cubic Mg32SiC15 (Im-3m) by r2SCANh → theoretical band-gap energy 1.28 eV
tetragonal V2Ru (I4/mmm), (114) facet by r²SCAN → specific surface energy 3.33 J m-2
Ho2Al3 (Fdd2) by r²SCAN → ΔEf -0.49 eV/atom
orthorhombic cadmium orthogermanate (Cd2GeO4) (Pnma), (100) facet by r2SCAN+rVV10 → CBM depth below vacuum (semi-local functional) 4.32 eV, ionisation potential from a semi-local functional 6.21 eV
Ga4SiO8 (C2/m), interstitial Mg by r2SCAN, against HSE06's band edges → donor level below the CBM 0.90 eV, energy separation between the deepest defect level and the nearest band edge 0.90 eV
MgTi3N4 (Pm-3m) by r²SCAN → mean atomic volume 9.5 Å^3/atom
orthorhombic Er4AlS2 (Cmcm) by HSE (remark: 4f levels left out) → theoretical band-gap energy 0.00 eV
orthorhombic TmVO3 (Pnma), neutral oxygen vacancy, oxygen chemical potential at its upper limit by r²SCAN → E_f 6.29 eV
tetragonal ZnGa2SiAs4 (I-42m), gap: HSE06, wavelength: 589, thickness: 500 by r²SCAN → theoretical Kane energy at the minimum direct band gap 5.39 eV
monoclinic sodium aluminum molybdate (NaAlMo2O8) (C2/c), (001) facet, atoms: as cut, against: CdTe by HSE06, as a correction to r2SCAN+rVV10 → ionization energy (HSE06) 7.52 eV, E_vac − EC (HSE06) 2.20 eV
LiNiNbO4 (P4122) by HSE → theoretical direct band gap 4.76 eV, mass per unit volume 4.80 g/cm3, formation energy with respect to competing phases 23 meV/atom
LaFe2Al2B (P4/mmm) by r²SCAN → mean atomic volume 15.9 Å^3/atom
trigonal BiGeTe3 (P-31m) by r2SCAN+rVV10 → compression modulus 24 GPa
tetragonal PtTe (P4_2/m), (121) facet by r2SCAN+rVV10 → specific surface energy 0.93 J m-2
Ca3Sb2O (Cmcm) by r2SCAN+rVV10 → G-modulus 29 GPa, Young's modulus of elasticity 72 GPa
triclinic Bi7Zn16GaV8O48 (P1) by r²SCAN → mean atomic volume 12.9 Å^3/atom
NiAl2O4 (Imma) by HSE → maximum magnetic moment on an individual atom 1.69 Bohr magnetons, magnetisation μ0M 0.00 T, E(lowest non-FM order) − E(FM) -5 meV per magnetic atom
tetragonal silver aluminium telluride (AgAlTe2) (I-42d), (110) facet by the study of adsorption in HSE06 (starting from r2SCAN+rVV10's structures) → adsorption energy E_ads of CO calculated with the HSE06 hybrid functional -0.40 eV
infinite-layer NdNiO2 by r²SCAN (remark: 4f moments left out) → magnetic moment per atom 0.00 μB/atom
tetragonal GeV2O6 (P4_2/mnm) by HSE → magnetic moment per atom 0.00 μB/atom
orthorhombic AlMoO4 (Cmmm) by r2SCAN+U → compression modulus 246 GPa
tetragonal K2MnCl2F4 (I4/mmm), (101) facet by HSE06, as a correction to r2SCAN+U+rVV10 → ionization energy (HSE06) 8.21 eV, HSE06 electron affinity of the most stable surface 4.83 eV
Y2Ni5Cu5 (Pmmm) by r²SCAN → mean atomic volume 13.8 Å^3/atom
cubic perovskite potassium niobium oxide by r2SCANh → mean atomic volume 12.6 Å^3/atom; vs experiment: KNbO3 (P4mm): volume 12.98 Å³/atom (diffraction)